First-principles data

| Crystal | Symmetry | Case | measured | Theory | Remark | Theoretical energy gap [eV] |
|---|---|---|---|---|---|---|
| Mo2SeTe3 | P3m1 | - | - | HSE06@PBE | - | 0.9 |
| InOCl | - | ultrathin sheet | - | PBE | - | 2.9 |
| C2SiN4 | #9 | - | - | GLLB-SC | doubtful: the k-points may have missed a band edge, or a crossing of bands | 3.1 |
| AsRuO3 | #160 | +1.6% (0001) biaxial strain | - | r2SCAN | - | 0.0 |
| InGaS3 | R-3 | - | InGaS3 (P61): band gap 2.73 eV (imaging spectroscopic ellipsometry) | HSE06@PBE | - | 1.1 |
| CuBiTe2 | #166 | under 6 GPa | - | r2SCAN+rVV10 | - | 0.0 |
| HfWTi2Si4 | #6 | uniaxial strain ε = +1.6% along [100] | - | PBE | - | 0.0 |
| MgZn2S2Se | #156 | under 2 GPa | - | PBEsol | - | 1.7 |